At the PBE level, orthorhombic NbNi3 (No. 59) (-3% biaxial strain in the (001) plane) shows a density of electronic states g(E) within roughly 0.2 eV on either side of the Fermi level of 0.620 states/eV per atom, a strain energy of 26.44 meV per atom and an average in-plane stress (tensile positive) of -11.34 GPa. At the LAK level, orthorhombic Ta2O5 (No. 59) (remark: doubtful: it includes the strain energy of another functional's geometry) shows a ΔE (vs. Cm phase) of -69.28 meV per atom. At the SevenNet-0 (machine-learned potential) level, wurtzite Si0.5Ge0.5 shows a G_H of 32.41 GPa, a Hill-averaged Young's modulus of 85.29 GPa and a ΔE (vs. Pmm2 phase) of 11.69 meV per atom. According to r2SCAN, thiospinel CuCo2S4 has a density of electronic states g(E) within roughly 0.4 eV on either side of the Fermi level of 0.430 states/eV per atom. At the rSCAN level, hexagonal Au2V3S6Te (No. 189) (on the lattice of Ag2V3S6Te) (remark: doubtful: the average over energy may be far from the value at the Fermi level itself, and can even change the other way) shows a density of electronic states g(E) within roughly 0.4 eV on either side of the Fermi level of 0.445 states/eV per atom. At the RPBE level, rutile GeO2 (+2% biaxial strain in the (100) plane) shows a computed E_g (direct) of 1.009 eV. As measured, unstrained GeO2 (rutile, P42/mnm) has a band gap of 4.6 eV. At the mBJ level, tetragonal NaLaPb2O6 (No. 121) shows a hole conductivity effective mass (directional harmonic mean) of 0.797 m_e. According to r2SCAN, orthorhombic KScHf2O6 (No. 38) (remark: doubtful) has an electron effective mass m* of 2.27 m_e. At the rev-vdW-DF2 level, WSbF (P-6m2) (at 1 GPa) shows a computed band gap E_g of 0.00 eV. At the PBE level, rhombohedral LuAl3O6 (No. 146) shows an atomic volume of 9.8 Å³ per atom. According to AM05, Cd2Mg2S3Te (Pmmm) (at 8 GPa) has an atomic volume of 19.2 Å³ per atom. According to PBEsol, orthorhombic MnCoTe2 (No. 51) (-1% biaxial strain in the (001) plane) has a density of electronic states g(E) within roughly 0.2 eV on either side of the Fermi level of 0.841 states/eV per atom, a degree of spin polarisation around E_F of -1.37 %, a largest single-site spin moment (m_max) of 2.496 μB, a strain energy of 1.732 meV per atom and an average in-plane stress (tensile positive) of -1.520 GPa. According to PBE, TaNb3C4 (P-6m2) (+0.8% biaxial strain in the (0001) plane) (remark: doubtful) has a density of electronic states g(E) within roughly 0.2 eV on either side of the Fermi level of 0.451 states/eV per atom and a strain energy of 2.677 meV per atom. According to r2SCAN+D3(BJ)-ATM, BaSrHfZrO6 (P42/mmc) has a ΔE relative to the F-43m configuration of 0.278 meV per atom. At the non-SCC DFTB (tight binding) level, tetragonal SiO2 (No. 139) (-3% uniaxial strain along [100], other dimensions held) shows a strain energy of 3.710 meV per atom and a σ_uniaxial (tensile > 0) of -1.466 GPa. According to PBEsol, tetragonal ordered GeS0.25Se0.75 (No. 123) has an elastic stiffness constant C44 of 32.65 GPa, a Poisson's ratio ν_H in the Hill approximation of 0.202, an aggregate compressional wave velocity V_P of 4.937 km s⁻¹, a transverse wave speed c_T in a polycrystalline solid of 3.015 km s⁻¹ and a Debye temperature Θ_D from the average sound velocity of 359.8 K. At the SevenNet-l3i5 (machine-learned potential) level, orthorhombic HfTa3O8 (No. 47) shows a lowest zone-center optical phonon frequency (negative if imaginary) of 43.00 cm^-1. At the revTPSS level, NaBiF2Cl2 (P4mm) (remark: doubtful) shows a hole conductivity effective mass (directional harmonic mean) of 4.000 m_e. According to rSCAN, cubic Cs2CuF6 (No. 225) (-4.5% biaxial strain in the (001) plane, other dimensions held) has a total magnetic moment per atom of 0.11 μB/atom. At the PBEsol level, zinc blende GaN (-1.2% biaxial strain in the (001) plane) (remark: without LO-TO splitting) shows a top zone-centre optical mode of 548 cm^-1. When unstrained GaN (F-43m) is measured, the highest zone-centre phonon is 552 cm⁻¹. At the PBEsol level, rhombohedral CuGaO2 (No. 160) (+1.5% biaxial strain in the (0001) plane) shows a computed band gap E_g of 0.00 eV. In experiments on unstrained CuGaO2 (delafossite), the optical gap is 3.6 eV (direct absorption edge). At the r2SCAN level, rhombohedral Ge2SiN4 (No. 160) (+1.5% biaxial strain in the (0001) plane) shows a computed E_g (direct) of 2.311 eV. At the MACE-MPA-0 (machine-learned potential) level, orthorhombic CoAl2 (No. 63) (remark: doubtful: it relaxed to a cell whose proportions differ from the given one's by over 8%; without LO-TO splitting) shows a top zone-centre optical mode of 441 cm^-1. According to PBE, a 2D sheet of Sb2Se2Te has a computed band gap E_g of 0.68 eV. At the RPBE level, CsCl-type LiAu (Pm-3m) (remark: doubtful) shows an average band velocity magnitude at E_F of 11.22 10⁵ m/s. At the GLLB-SC level, monoclinic InGaAl2Se6 (No. 6) (+4.5% shear strain between [001] and [010]) shows a hole conductivity effective mass (directional harmonic mean) of 0.817 m_e. According to r2SCAN, tetragonal Ba3Zr2TiO9 (No. 123) (+1% uniaxial strain along [110]) has a cell length a of 4.167 angstrom, a c lattice constant of 12.35 angstrom, a crystal density of 6.092 g cm⁻³, a mean nearest-neighbour (NN) spacing of 2.213 angstrom, a shortest Ba–neighbor distance in the first coordination shell of 2.847 angstrom and a maximum distance from Ba to its first-shell neighbors of 2.979 angstrom. At the PBE0 level, cubic ordered Sn0.125Si0.875 (No. 215) (-1% biaxial strain in the (001) plane) shows a computed band gap E_g of 1.47 eV. According to PBE, Al13Os4 (C2/m) (+1.5% uniaxial strain along [100]) has a maximum distance from Al to its first-shell neighbors of 3.354 angstrom and a mean transverse strain ε_trans of -0.348 %. According to LDA, trigonal Ca3SnI8 (No. 156) (+1% biaxial strain in the (0001) plane, other dimensions held) has an electron effective mass m* of 0.37 m_e. According to HSE06, Ba3ZrSn2O9 (P4/mmm) (on the lattice of Ba3ZrTi2O9) has a computed band gap E_g of 4.19 eV. According to PBE, a 2D sheet of VTe2 (on the lattice of MoTe2) has an electron affinity of 4.76 eV.